Computed values

* Fe₇Ni in Pmmm, #47: r2SCAN+rVV10 magnetic moment per atom 2.48 μ_B/atom
* Mn₄O₉P₂ in Pnma, #62: PBEsol magnetic moment per atom 1.33 μ_B/atom
* Co₄Rh₄W in Cm, #8: PBEsol magnetic moment per atom 0.61 μ_B/atom
* PuSe2 in P4/nmm: MS-B86bl magnetic moment per atom 1.65 μ_B/atom
* GePtSm in Cmcm, #63: PBEsol magnetic moment per atom 0.00 μ_B/atom
* FeMn₂Pd₂Pt in P4mm, #99: mBEEF (remark: not the ground state) magnetic moment per atom 2.09 μ_B/atom
* Nd₂Zr₂O₇ (neodymium zirconate) in C2/m, #12, keeping the Gd₂Zr₂O₇ lattice: PBEsol magnetic moment per atom 0.55 μ_B/atom
* La2ZnIrO6 in P21/c, at 7.5 GPa: OFR2 magnetic moment per atom 0.10 μ_B/atom
* Co₃Rh in P-6m2, #187: r²SCAN magnetic moment per atom 1.52 μ_B/atom
* Fe3MnSi4 in R3: HSE06 magnetic moment per atom 1.12 μ_B/atom
* CrGeMnV in F-43m, #216, uniaxially strained by -3.6% along [110], zero transverse strain: r2SCAN-L (remark: doubtful) magnetic moment per atom 0.49 μ_B/atom
* CuSbF₆ (copper(I) hexafluoroantimonate) in Fm-3m, #225: HSEsol magnetic moment per atom 0.00 μ_B/atom
* Cl₆Cs₂NaSm in Fm-3m, #225: PBEsol+SOC magnetic moment per atom 0.50 μ_B/atom
* AgCo₆Cu in Pmm2, #25: PBEsol magnetic moment per atom 1.26 μ_B/atom
* IrMn₃ in I4/mmm, #139: r²SCAN (remark: doubtful) magnetic moment per atom 0.89 μ_B/atom
* Fe₃Mn₂Pd₃ in Pmmm, #47, +1.6% biaxial strain in (001), no Poisson relaxation: r²SCAN (remark: not the ground state) magnetic moment per atom 2.30 μ_B/atom
* BaO₆RuScSr in F-43m, #216: PBEsol+SOC (remark: not the ground state) magnetic moment per atom 0.27 μ_B/atom
* Al₄Co₂NiRu in Pmm2, #25: r²SCAN magnetic moment per atom 0.06 μ_B/atom
* CdMnS₂ in Cm, #8, (100) in-plane biaxial strain of +1%: HSE06 magnetic moment per atom 0.00 μ_B/atom
* Au₆Mn₅ in Immm, #71: PBEsol magnetic moment per atom 0.37 μ_B/atom
* Ni₃Pd in I4/mmm, #139, FM ordering: PBEsol magnetic moment per atom 0.60 μ_B/atom; vs measured: Ni0.75Pd0.25 (alloy, Fm-3m): saturation moment per atom 0.59 μB
* Cd₃Mg₄MnS₄Te₄ in Cm, #8, uniaxially strained by +4.5% along [010], zero transverse strain: PBEsol magnetic moment per atom 0.31 μ_B/atom
* Fe₁₇La₂ in R-3m, #166, (0001) in-plane biaxial strain of +1%: HSE06 magnetic moment per atom 2.37 μ_B/atom
* NiP₂U in P4/nmm, #129, (001) in-plane biaxial strain of +1%: LDA magnetic moment per atom 0.23 μ_B/atom